DFT results

compound, space group, case, functional, remark, result, experiment
CsTl2InCl6, R3, -, HSE06, -, ΔE_f -1.38 eV/atom, -
Hf2GaSb3, P-4m2, -, PET-OMAD-S (machine-learned potential), -, frequency of the lowest Γ-point optical mode (negative values denote imaginary frequencies) 72.49 cm^-1, -
TiRuPdPt, Pmmm, -, HSE06, -, D(E) averaged from about 0.2 eV below to about 0.2 eV above E_F 0.536 states/eV per atom; mean Fermi velocity ⟨v_F⟩ 4.668 10⁵ m/s, -
α-SeO2, -, -2% equibiaxial strain in (001), rVV10, -, atomic volume 14.6 A^3/atom, "unstrained SeO2 (P42/mbc): volume 14.65 Å³/atom (173 K, diffraction)"
HfAuGa, F-43m, -, PBEsol, -, elastic stiffness c44 72.88 GPa; Poisson's ratio (Hill) 0.322; longitudinal sound speed in the polycrystalline material 4.109 km/s; v_t (polycrystal) 2.107 km/s; Debye temperature Θ_D from the average sound velocity 259.7 K, -
Mg4CdZnS6, P2/m, -, PBEsol, -, average distance from the S site to its 6 nearest neighbors 2.600 Å, -
Sn2GeS5Se, P3m1, constrained to the Sn2PtS5Se lattice, rVV10, -, frequency of the lowest Γ-point optical mode (negative values denote imaginary frequencies) 27.07 cm^-1, -
In4N2PSb, P3m1, -3% equibiaxial strain in (0001), r²SCAN, "doubtful: the k-mesh, or the interpolation on it, may be too coarse", unit-cell parameter c 13.61 Å; longest In bond length in the first coordination shell 2.738 Å, -